Calculated properties

[DFT-r2SCAN] europium(II) fluoride (space group P4/nmm): average volume per atom = 14.9 A^3/atom; vs experiment: EuF2 (Fm-3m): volume 16.23 Å³/atom (diffraction)
[DFT-r2SCAN] Ag3BO3-II (space group R-3c): average volume per atom = 14.5 A^3/atom; vs experiment: Ag3BO3 (R32): volume 13.59 Å³/atom (diffraction)
[DFT-r2SCAN] CoTaP (space group Pnma): rigidity modulus = 134 GPa, Young's modulus (Y) = 345 GPa
[DFT-PBE] ScSbO4 (space group Cmmm): average volume per atom = 12.2 A^3/atom
[DFT-PBE] TiK4S4 (space group P-43m): mass per unit volume = 2.03 g/cm3, ΔE vs. competing phases = 10 meV per atom, atomization energy per atom = 3.61 eV/atom
[DFT-r2SCAN] Ru2CeB2C (space group I4/mmm): magnetic moment = 0.01 μ_B/atom
[r²SCAN+rVV10] AuLiTe4 (space group P2/c): average volume per atom = 28.9 A^3/atom
[r²SCAN+U] WSnCoO6 (space group P42nm): formation enthalpy = -1.90 eV/atom
[DFT-HSE06] bismuth magnesium titanate (space group R3): calculated energy gap = 4.01 eV
[DFT-r2SCAN] L12 ZrAl3 (space group Pm-3m): magnetic moment = 0.00 μ_B/atom
[r²SCAN+U] PdNiAc2O6 (space group Fm-3m): magnetic moment = 0.00 μ_B/atom
[DFT-PBE] Sc4Pt6Al7 (space group Im-3m): formation enthalpy = -0.91 eV/atom
[DFT-r2SCAN] NpPt2Ge2 (space group P21/c): average volume per atom = 18.9 A^3/atom
[DFT-r2SCAN] GaCo3Fe (space group R3m): highest magnetic moment on any atom = 2.94 Bohr magnetons, saturation magnetic polarisation Js = 1.60 T, spin polarization ratio at the Fermi energy (absolute value) = 49 %, FM stabilisation energy against the most favourable competing order = 136 meV per magnetic atom
[DFT-r2SCAN] Cd3Tm (space group Cmcm), no spin: average volume per atom = 22.6 A^3/atom; vs experiment: Cd3Tm (Cmcm): volume 22.60 Å³/atom (diffraction)
[DFT-r2SCAN] SnCuY (space group P63mc): formation enthalpy = -0.67 eV/atom